Computed values

When scheelite-type BaMoO4 [I41/a] is calculated with PBE, the highest Γ-point phonon frequency of the simulation cell is 870.8 1/cm.
We ran PBEsol on a neutral Zr vacancy defect in ordered Hf0.5Zr0.5N [P-6m2, #187] (36-atom cell) and found that its electronic DOS in a window of about ±0.4 eV centered on the Fermi energy is 0.256 states/eV per atom.
When ordered Mg0.6Zn0.4O [C2/m, #12] is calculated with HSE06@PBE, the calculated widest DOS gap near the Fermi level EF is 4.434 eV and the calculated energy gap between occupied and unoccupied states is 4.434 eV.
We ran PBE on a (110) thin film of Al2Cu (about 12 Å thick, with Pt for the outermost Al) and found that its electronic DOS in a window of about ±0.2 eV centered on the Fermi energy is 0.318 states/eV per atom.
We ran PET-MAD-S 1.6 (machine-learned potential) on the (11-20) surface of Nb2CN [P3m1] (8.3 Å film) and found that its surface energy γ is 1.83 J/m².
We ran r2SCAN+rVV10 on a neutral native Se interstitial in SSe5Ti2Zr [P3m1, #156] (36-atom cell, from the pure elements) (remark: doubtful: it includes the strain energy of another functional's geometry) and found that its formation energy is 2.91 eV.
When a two-dimensional (2D) nanosheet of 3R-MoSe2 (1 layer) is calculated with rev-vdW-DF2, the calculated minimum vertical band gap is 1.454 eV. As measured, bulk MoSe2 (P63/mmc) has a smallest direct gap of 1.47 eV (single crystal, optical absorption).
We ran PBE on a neutral native N interstitial in rocksalt HfN [Fm-3m, #225] (32-atom cell) and found that its electronic DOS in a window of about ±0.4 eV centered on the Fermi energy is 0.277 states/eV per atom.